According to MACE-MPA-0 (machine-learned potential), PdSi (P2_13) has a volume of 14.2 A^3/atom. In the lab, PdSi (Pnma) shows a volume of 14.65 Å³/atom (diffraction).
At the PBEsol+SOC level, α-Ti (P63/mmc) shows a calculated energy gap of 0.00 eV. In experiments on Ti (P63/mmc), the band gap is 0 eV (a metal, no gap).
At the PBE level, ordered InTe0.5S0.5 (Fmmm) (+2% (100) biaxial strain, out-of-plane dimension fixed) shows an energy relative to the unstrained structure of 3.020 meV atom⁻¹ and an average of the two in-plane principal stresses (tension taken as positive) of 0.774 GPa.
According to PBEsol, ZnGaInO4 (R3m) has a formation energy from the elements of -1.73 eV per atom.